First-principles data

Task: estimate the DFT (PBEsol) result for PbSi5N8 (R-3m) (+4.5% biaxial strain in the (0001) plane).
Answer: unit-cell edge length a 5.905 Å, c-axis lattice parameter 14.03 Å, density ρ 5.404 g/cm^3, ⟨dNN⟩ 1.902 Å, minimum first-shell coordination distance d_min of Pb 2.173 Å and longest Pb bond length in the first coordination shell 2.173 Å

Task: estimate the DFT (PBEsol) result for HfTi3Si2Ge2 (Pm) (external pressure of 3 GPa).
Answer: unit-cell edge length a 5.070 Å, cell length b 3.683 Å, c-axis lattice parameter 6.595 Å, density ρ 7.059 g/cm^3 and ⟨dNN⟩ 2.523 Å

Task: estimate the PBE+D3(BJ) result for tin monoxide (SnO) (Pmn21).
Answer: unit-cell edge length a 3.351 Å, cell length b 5.722 Å, c-axis lattice parameter 3.867 Å, density ρ 6.034 g/cm^3, ⟨dNN⟩ 2.153 Å and minimum first-shell coordination distance d_min of O 2.153 Å
As measured, SnO (P4/nmm) has a density of 6.5 g/cm³.

Q: What does DFT (PBE) give for RuNiCu2 (Cm) (under biaxial strain of +2% in the (100) plane)?
A: The unit-cell edge length a is 9.357 Å, the cell length b is 2.586 Å, the c-axis lattice parameter is 4.674 Å, the density ρ is 9.457 g/cm^3, the ⟨dNN⟩ is 2.522 Å and the minimum first-shell coordination distance d_min of Ni is 2.529 Å.

Q: What does DFT (PBE) give for Ni3AgCu2Bi2 (Pmm2)?
A: The unit-cell edge length a is 4.240 Å, the cell length b is 5.955 Å, the c-axis lattice parameter is 5.160 Å, the density ρ is 10.57 g/cm^3, the ⟨dNN⟩ is 2.631 Å and the minimum first-shell coordination distance d_min of Cu is 2.530 Å.

Task: estimate the DFT (PBEsol) result for ReIrCu2N6 (R-3).
Answer: unit-cell edge length a 5.085 Å, c-axis lattice parameter 13.53 Å, density ρ 9.691 g/cm^3, ⟨dNN⟩ 1.950 Å, minimum first-shell coordination distance d_min of Re 1.976 Å and longest Re bond length in the first coordination shell 1.976 Å

Task: estimate the DFT (PBE) result for indium monosulfide (InS) (I4/mcm).
Answer: unit-cell edge length a 7.941 Å, c-axis lattice parameter 6.672 Å, density ρ 4.638 g/cm^3, ⟨dNN⟩ 2.719 Å, minimum first-shell coordination distance d_min of S 2.513 Å and longest S bond length in the first coordination shell 2.513 Å
In experiments on InS (Pnnm), the density is 5.18 g/cm³.

Task: estimate the DFT (PBE) result for Ge3Si5 (P3m1) (under biaxial strain of -1% in the (0001) plane).
Answer: unit-cell edge length a 3.888 Å, c-axis lattice parameter 13.01 Å, density ρ 3.493 g/cm^3, ⟨dNN⟩ 2.394 Å, minimum first-shell coordination distance d_min of Ge 2.398 Å and longest Ge bond length in the first coordination shell 2.441 Å

Q: What does DFT (PBE) give for InAlTe2 (R-3m) (+2.4% axial strain in the [11-20] direction)?
A: The unit-cell edge length a is 4.161 Å, the c-axis lattice parameter is 23.18 Å, the density ρ is 5.603 g/cm^3, the ⟨dNN⟩ is 2.969 Å, the minimum first-shell coordination distance d_min of Al is 2.840 Å and the longest Al bond length in the first coordination shell is 2.885 Å.

Q: What does PBE+D3(BJ) give for CuInI4 (R-3m) (under biaxial strain of +3% in the (0001) plane)?
A: The unit-cell edge length a is 4.209 Å, the c-axis lattice parameter is 76.31 Å, the density ρ is 5.838 g/cm^3, the ⟨dNN⟩ is 2.960 Å, the minimum first-shell coordination distance d_min of In is 3.079 Å and the longest In bond length in the first coordination shell is 3.079 Å.

Task: estimate the DFT (PBEsol) result for Mn4Te3Se (R-3m).
Answer: unit-cell edge length a 7.893 Å, c-axis lattice parameter 9.645 Å, density ρ 6.525 g/cm^3, ⟨dNN⟩ 2.788 Å, minimum first-shell coordination distance d_min of Te 2.788 Å and longest Te bond length in the first coordination shell 2.788 Å

Q: What does DFT (PBE) give for FePtSb (P-62m)?
A: The unit-cell edge length a is 7.655 Å, the c-axis lattice parameter is 3.028 Å, the density ρ is 12.08 g/cm^3, the ⟨dNN⟩ is 2.690 Å, the minimum first-shell coordination distance d_min of Sb is 2.650 Å and the longest Sb bond length in the first coordination shell is 3.028 Å.

Q: What does DFT (PBEsol) give for HfSiC2 (Pm)?
A: The unit-cell edge length a is 5.493 Å, the cell length b is 3.190 Å, the c-axis lattice parameter is 13.16 Å, the density ρ is 8.312 g/cm^3, the ⟨dNN⟩ is 1.983 Å and the angle β between the conventional lattice vectors a and c is 92.90 deg.

Task: estimate the PBE+U result for CaGd2Se4 (Pnma).
Answer: unit-cell edge length a 13.69 Å, cell length b 4.108 Å and c-axis lattice parameter 13.92 Å

Q: What does DFT (PBEsol) give for tungsten phosphide (WP) (P-6m2) (under biaxial strain of +3% in the (0001) plane)?
A: The unit-cell edge length a is 3.309 Å, the c-axis lattice parameter is 3.131 Å, the density ρ is 12.01 g/cm^3, the ⟨dNN⟩ is 2.470 Å, the minimum first-shell coordination distance d_min of P is 2.470 Å and the longest P bond length in the first coordination shell is 2.470 Å.
Experiment gives unstrained WP (Pnma) a density of 12.4 g/cm³.

Q: What does PBE+U give for EuPt2B2 (C2/c)?
A: The unit-cell edge length a is 9.156 Å, the cell length b is 5.775 Å, the c-axis lattice parameter is 7.390 Å and the angle β between the conventional lattice vectors a and c is 127.5 deg.

Task: estimate the DFT (PBE) result for InGaP2 (P3m1).
Answer: unit-cell edge length a 4.041 Å, c-axis lattice parameter 6.674 Å, density ρ 4.338 g/cm^3 and ⟨dNN⟩ 2.437 Å

Q: What does PBE+U give for Rb2InFeF6 (Fm-3m)?
A: The unit-cell edge length a is 9.137 Å.

Q: What does DFT (PBE) give for MnCoSn4 (I422) (remark: doubtful)?
A: The unit-cell edge length a is 6.582 Å, the c-axis lattice parameter is 5.374 Å, the density ρ is 8.398 g/cm^3, the ⟨dNN⟩ is 2.768 Å, the minimum first-shell coordination distance d_min of Mn is 2.687 Å and the longest Mn bond length in the first coordination shell is 2.808 Å.

Task: estimate the DFT (PBEsol) result for Li2AuGa (F-43m).
Answer: unit-cell edge length a 6.138 Å, density ρ 8.060 g/cm^3 and ⟨dNN⟩ 2.658 Å
In the lab, it shows a = 6.188 Å.

Q: What does DFT (PBEsol) give for IrPtSi2 (P21/m)?
A: The unit-cell edge length a is 5.420 Å, the cell length b is 3.550 Å, the c-axis lattice parameter is 6.035 Å, the density ρ is 12.68 g/cm^3, the ⟨dNN⟩ is 2.408 Å and the angle β between the conventional lattice vectors a and c is 90.63 deg.

Q: What does DFT-LDA give for In3Al3PAs5 (P3m1) (+3% biaxial strain in the (0001) plane)?
A: The unit-cell edge length a is 4.226 Å, the c-axis lattice parameter is 19.80 Å, the density ρ is 4.506 g/cm^3, the ⟨dNN⟩ is 2.495 Å, the minimum first-shell coordination distance d_min of In is 2.599 Å and the longest In bond length in the first coordination shell is 2.623 Å.

Task: estimate the PBE+D3(BJ) result for alpha-magnesium chloride (R-3m).
Answer: unit-cell edge length a 3.617 Å, c-axis lattice parameter 17.57 Å, density ρ 2.382 g/cm^3, ⟨dNN⟩ 2.501 Å, minimum first-shell coordination distance d_min of Mg 2.501 Å and longest Mg bond length in the first coordination shell 2.501 Å
In the lab, it shows a = 3.632, c = 17.795 Å and a density of 2.325 g/cm³ (298 K).

Q: What does DFT (PBEsol) give for Ta6NbC7 (R-3m) (-1% biaxial strain in the (0001) plane)?
A: The unit-cell edge length a is 3.111 Å, the c-axis lattice parameter is 54.27 Å, the density ρ is 13.83 g/cm^3, the ⟨dNN⟩ is 2.210 Å, the minimum first-shell coordination distance d_min of Ta is 2.203 Å and the longest Ta bond length in the first coordination shell is 2.215 Å.